r²SCAN gives HgPt3O6 (space group Cmmm, No. 65) a crystal density of 12.27 g/cm3, an energy above the convex hull of competing phases of -60 meV/atom and a cohesion energy of 4.09 eV per atom. Experimentally, HgPt3O6 (phase not stated) has a density of 12.33 g/cm³ (pycnometry).
r2SCAN+U gives HgMnF6 (space group R-3, No. 148) a crystal density of 5.78 g/cm3 and an energy above the convex hull of competing phases of -85 meV/atom.
DD-r2SCANH with spin-orbit coupling predicts that LiBaVO4 (space group P63, No. 173) has a calculated energy gap of 7.2 eV.
HSE predicts that CsCu3TiS4 (space group C2221, No. 20) has a calculated energy gap of 2.5 eV.
r2SCAN+U gives CsYCoO4 (space group R-3, No. 148) a calculated energy gap of 1.9 eV.
GGA-PBE predicts that Mg2CoH5 (space group P4/nmm) has an atomic volume of 8 Å^3/atom.
GGA-PBE gives Pd9In (space group P4/mmm, No. 123) an atomic volume of 16 Å^3/atom.
r²SCAN gives SrPb (space group Cmcm, No. 63) a shear modulus of elasticity of 19.2 GPa and a Young's modulus of elasticity of 48 GPa.
r2SCAN+U gives Li2Ni3O6 (space group P-1) a crystal density of 4.74 g/cm3 and an energy above the convex hull of competing phases of 31 meV/atom.
GGA-PBE predicts that CsBaBr2Cl (space group Pnma, No. 62) (nonmagnetic calculation) has a crystal density of 3.47 g/cm3 and a cohesion energy of 3.53 eV per atom.
r²SCAN predicts that Na6Fe4O9 (space group C2, No. 5) has a total magnetic moment per atom of 0.0 μB/atom.
r²SCAN gives Co2Ni (space group Pnma, No. 62) a maximum magnetic moment on an individual atom of 1.96 μB, a net magnetization of 1.60 T, a magnitude of the spin polarisation P at the Fermi energy of 60 % and a lowest energy among non-FM spin configurations, referenced to FM of 141 meV per magnetic atom.
r²SCAN predicts that GeH (germanium monohydride) (space group I213, No. 199) has a formation energy of 0.1 eV per atom.
r²SCAN predicts that BaMg5Pb3 (space group Cmcm, No. 63) has a crystal density of 5.69 g/cm3, an energy above the convex hull of competing phases of 17 meV/atom, a cohesion energy of 2.44 eV per atom and a density of states at the Fermi level of 0.10 per eV per atom.
r²SCAN predicts that CsRh2Sb2 (space group I4/mmm) has a crystal density of 6.89 g/cm3, an energy above the convex hull of competing phases of -88 meV/atom, a cohesion energy of 3.91 eV per atom and a density of states at the Fermi level of 0.30 per eV per atom.
r²SCAN gives monoclinic nickel tungstate a calculated smallest direct gap of 2.07 eV. In experiments on NiWO4 (P2/c), the smallest direct gap is 3.0 eV (nanostructure, UV-Vis-NIR absorbance).